Calculated properties

In experiments on Ga2ZnO4 (Fd-3m), the electronic permittivity is 3.78 (single crystal, infrared ellipsometry) and the refractive index is 1.948 (spinel, single crystal, at 600 nm, ellipsometry).
Q: What does r²SCAN+D4 give for spinel Ga2ZnO4 in Fd-3m?
A: The orientationally averaged electronic relative permittivity εr,∞ is 3.829, the zero-frequency electronic refractive index (directional average) is 1.957 and the birefringence n∥ − n⊥ relative to the optic axis is 0.000.

Experiment gives Mo (Im-3m) a product of resistivity and mean free path of 6.2 10⁻¹⁶ Ω m² (film, 295 K, by Fuchs' model, Fuchs-Sondheimer fit of resistivity against thickness). Experiment gives unstrained Mo (Im-3m) a plasma energy of 7.46 eV (by Drude fit to optical constants).
Task: estimate the PBEsol result for body-centered cubic Mo (+1% uniaxial strain along [110]).
Answer: D(E) averaged from about 0.2 eV below to about 0.2 eV above EF 0.620 states/eV per atom, Fermi velocity averaged over the Fermi surface 8.019 10⁵ m/s, direction-averaged ωp 8.767 eV, orientationally averaged ρλ figure of merit 5.954 10⁻¹⁶ Ω m², energy relative to the unstrained structure 1.665 meV/atom and σ (uniaxial, tension positive) 3.265 GPa

Task: estimate the PET-OMAD-S (machine-learned potential) result for trigonal In2Al2YLa in P-3m1.
Answer: ΔEf -0.44 eV per atom

Q: What does CHGNet 0.3.0 (machine-learned potential) give for rhombohedral GaCo3Sc2 in R-3m?
A: The mean atomic volume is 14.2 Å³/atom.

Q: What does r2SCAN give for tetragonal ZrNbGe2As2 in P4mm (on the lattice of HfZrGe2As2)?
A: The minimum optical phonon frequency ω_min at the Γ point (imaginary modes negative) is 89.08 cm^-1.

Task: estimate the SOGGA result for cubic Al3BN4 in P-43m (remark: without LO-TO splitting).
Answer: highest Γ-point phonon frequency 759 cm^-1

Task: estimate the LDA result for tetragonal SnGeO2 in P4mm (-4.5% biaxial strain in the (001) plane).
Answer: calculated smallest direct gap 2.046 eV

Task: estimate the r²SCAN+D3(BJ) result for trigonal Zn2BeCdS4 in P3m1.
Answer: orientationally averaged electronic relative permittivity εr,∞ 5.325, zero-frequency electronic refractive index (directional average) 2.308 and birefringence n∥ − n⊥ relative to the optic axis 0.080

Q: What does HSE06 give for orthorhombic Cd4SSe3 in Pmn21 (at 3 GPa)?
A: The calculated smallest direct gap is 1.812 eV.

Task: estimate the HSE06 result for orthorhombic Cd6STe5 in C222.
Answer: calculated smallest direct gap 1.481 eV

Q: What does r2SCAN give for ZnAl2SeTe3 in P1 (-1.5% uniaxial strain along [001])?
A: The calculated band gap Eg is 2.08 eV.

Q: What does LDA give for rhombohedral AgMgSr2 in R3m?
A: The mean atomic volume is 35.2 Å³/atom.